Computed values

S4SnTa (space group P-6m2, no. 187) was studied in PBE+D3(BJ), where its average volume per atom equals 20.3 A^3/atom.

Within PBE+D3, AgIn2LiTe4 (space group I-4, no. 82) is found to have an electron band mass of 0.09 m_0.

CaGaN (space group P4/nmm) (-0.8% biaxial strain in the (001) plane) was studied in PET-OMAD-S (machine-learned potential), where its average volume per atom equals 15.3 A^3/atom. When unstrained CaGaN (P4/nmm) is measured, the volume is 16.05 Å³/atom (diffraction).

Within PET-OMAD-S (machine-learned potential), AsCdScTa (space group Pmmn, no. 59) is found to have an average volume per atom of 20.0 A^3/atom.

Ge2Si (space group I-4m2, no. 119) ((110)-plane biaxial strain: -2%) was studied in PBEsol, where its strain energy per atom equals 8.256 meV per atom and its average in-plane stress (tensile positive) equals -3.060 GPa.

Within PBEsol, GeSn (space group F-43m, no. 216) is found to have a polycrystalline shear modulus in the Voigt-Reuss-Hill approximation of 30.22 GPa, an isotropic Young's modulus in the Voigt–Reuss–Hill (VRH) scheme of 76.07 GPa, a second-order elastic constant C11 of 81.38 GPa, a second-order elastic constant C12 of 38.01 GPa, a second-order elastic constant C44 of 37.75 GPa and a ν_VRH of 0.258.

AlGaP2 (space group P-4m2, no. 115) ((001)-plane biaxial strain: +1.5%) was studied in MACE-MPA-0 (machine-learned potential), where its lowest zone-center optical phonon frequency (negative if imaginary) equals 88.45 cm^-1.

Within PBE, AgAsClNi (space group R3m, no. 160) is found to have an average volume per atom of 18.7 A^3/atom.

Within PBEsol, Mg2O5Zn3 (space group Imm2, no. 44) ((001)-plane biaxial strain: -2.25%) is found to have a lattice parameter a of 3.171 Å, a length of lattice vector b of 15.81 Å, a c-axis lattice parameter of 4.668 Å, a mass density of 4.608 g cm⁻³, an average nearest-neighbor distance of 1.961 Å and a shortest Mg nearest-neighbour distance of 1.956 Å.

Within r²SCAN, high quartz (silicon dioxide) (uniaxial [1-100] strain of -0.75%) is found to have an average volume per atom of 13.6 A^3/atom. As measured, unstrained SiO2 (P6222) has a volume of 13.23 Å³/atom (diffraction).

Within PBE, YSc2InN4 (space group P2/m) (+0.5% uniaxial strain along [001]) is found to have a lowest zone-center optical phonon frequency (negative if imaginary) of 108.8 cm^-1.

CoGeTi (space group P-62m, no. 189) ((0001)-plane biaxial strain: -0.8%) was studied in PBEsol, where its average volume per atom equals 13.2 A^3/atom.

Ca3CuO6V (space group C2/c, no. 15) was studied in r²SCAN, where its magnetic moment per atom equals 0.18 Bohr magnetons per atom.

Within PBEsol, AuGa3 (space group Amm2, no. 38) ((001)-plane biaxial strain: +4.5%) is found to have a lattice parameter a of 6.252 Å, a length of lattice vector b of 2.994 Å, a c-axis lattice parameter of 7.847 Å, a mass density of 9.183 g cm⁻³, an average nearest-neighbor distance of 2.669 Å and a shortest Ga nearest-neighbour distance of 2.662 Å.

AgNaO (space group P4/mmm, no. 123) was studied in SevenNet-l3i5 (machine-learned potential), where its average volume per atom equals 16.0 A^3/atom. In the lab, AgNaO (I-4m2) shows a volume of 17.37 Å³/atom (diffraction).

NbO6Zr2 (space group Immm, no. 71) was studied in PBEsol, where its mass density equals 6.467 g cm⁻³, its average nearest-neighbor distance equals 2.161 Å, its lattice parameter a equals 3.562 Å, its length of lattice vector b equals 5.008 Å, its c-axis lattice parameter equals 10.69 Å and its avg. NN distance at the Nb site (8 neighbors) equals 2.154 Å.

Li2GaAlGe2 (space group F-43m) was studied in PBE+D3, where its calculated bandgap energy equals 0.00 eV.

AgHgPS3 (space group Cc, no. 9) was studied in r²SCAN, where its harmonic average of the effective mass of holes over crystal directions equals 1.367 m_0.

HgSiTe4Zn (space group I-4, no. 82) was studied in PBE (remark: without LO-TO splitting), where its ω_max(Γ) equals 340 cm^-1.

PbSnSbCl (space group R3m) was studied in PBEsol, where its average volume per atom equals 29.7 A^3/atom.

YScIn2N4 (space group Imma) (Imma order with 62% unlike pairs) was studied in MACE-MPA-0 (machine-learned potential), where its heat of formation equals -0.75 eV per atom.

Within r²SCAN, FeRhNi2 (space group P3m1) is found to have a density of states within about 0.2 eV of the Fermi energy of 1.068 states/eV per atom, a Fermi velocity averaged over the Fermi surface of 2.831 10⁵ m/s, a spin polarization near the Fermi level of -68.17 % and a maximum site-projected spin moment of 3.008 μB.

Within HSE06, AlInN2 (space group P4/nmm, no. 129) (same cell size and shape as ScInN2) is found to have a calculated min. direct gap of 1.401 eV. In experiments on Al0.5In0.5N (alloy, wurtzite, P63mc), the optical gap is 2.56 eV (film, sputtered on sapphire, degenerate n-type 10^20-10^21 cm-3, Burstein-Moss shifted).

A sheet of MoSnSe4 was studied in r²SCAN, where its density of states within about 0.2 eV of the Fermi energy equals 0.568 states/eV per atom.

GeBi2Sb2S7 (space group P-3m1) was studied in rev-vdW-DF2, where its electron band mass equals 0.23 m_0.

Within r²SCAN, Al3As2Sb (space group P3m1) is found to have a harmonic average of the effective mass of holes over crystal directions of 0.247 m_0.

CaSrTi2O6 (space group P4/mmm) was studied in GLLB-SC, where its electron band mass equals 0.74 m_0.

Within PBE, InN7Sc6 (space group R-3m, no. 166) (uniaxial [11-20] strain of +2.25%) is found to have an average volume per atom of 11.9 A^3/atom.

BNNiP (space group P-6m2, no. 187) ((0001)-plane biaxial strain: +2.4%) was studied in r²SCAN (remark: doubtful), where its Fermi velocity averaged over the Fermi surface equals 2.851 10⁵ m/s.

Within r²SCAN, Hf5Sr (space group P2/m, no. 10) (uniaxial [010] strain of +0.75%) is found to have a density of states within about 0.2 eV of the Fermi energy of 1.142 states/eV per atom, a strain energy per atom of 0.421 meV per atom and a uniaxial stress (tension positive) of 0.872 GPa.

Within PBE+U, Co3MgO12Sn4 (space group Im-3, no. 204) is found to have a lattice parameter a of 7.782 Å.

Within rVV10, FePtNi6 (space group Cmcm) (+0.75% biaxial strain in the (010) plane) is found to have a density of states within about 0.4 eV of the Fermi energy of 1.193 states/eV per atom, a spin polarization near the Fermi level of -50.91 % and a maximum site-projected spin moment of 2.841 μB.